Simulation summary

Within GGA-PBEsol, hexagonal hafnium lead carbide (Hf2PbC) (P6_3/mmc) (biaxially strained by -0.75% in the (0001) plane) (remark: without LO-TO splitting) is found to have a highest phonon wavenumber at q = 0 (without LO–TO splitting) of 609 cm^-1.

Within N12, monoclinic ordered BeSiP1.5As0.5 (C2) is found to have a formation energy per atom of -0.32 eV per atom.

Within GGA-PBEsol, monoclinic SiC3O8 (C2) (remark: doubtful: the cell and its end members may not have kept one structure) is found to have a formation energy referenced to the P1 phases of SiO2 and CO2 of 19.89 meV atom⁻¹.

Cd7Se4Te3 (R3m) was studied in r2SCAN meta-GGA, where its average volume per atom equals 25.1 Å³/atom.

rhombohedral CsTl2BiF6 (R3) was studied in r2SCAN meta-GGA, where its electron band mass equals 0.99 m_0.

Within r2SCAN meta-GGA, monoclinic Ca2MgN2 (C2/m) (biaxially strained by -1% in the (001) plane) is found to have a strain energy of 1.759 meV atom⁻¹ and an average in-plane stress (tensile positive) of -1.642 GPa.

Within SCAN0, monoclinic Na3Ag2AuF6 (C2/m) (remark: doubtful: it includes the strain energy of another functional's geometry) is found to have a formation energy referenced to the C2/m phases of NaAgF2 and NaAuF2 of -15.57 meV atom⁻¹.

Within HSE06 hybrid DFT, cubic ZrMoZn4 (F-43m) is found to have a lowest Γ-point phonon frequency excluding acoustic modes (imaginary reported as negative) of 94.86 cm^-1.

rhombohedral ordered Cs0.5Rb0.5H (R3m) was studied in B3LYP, where its computed electronic band gap equals 4.05 eV.

Within MS-B86bl, cubic Laves phase NbCr2 (-1.6% [001] uniaxial strain) is found to have an average volume per atom of 13.6 Å³/atom. In the lab, unstrained NbCr2 (Fd-3m) shows a volume of 14.13 Å³/atom (diffraction).

Within r2SCAN meta-GGA, rhombohedral Ti3Mo2Si2C7 (R3m) is found to have a formation energy per atom of -0.06 eV per atom.

rhombohedral PbSi8C (R3m) was studied in HSE06 hybrid DFT, where its average volume per atom equals 19.6 Å³/atom.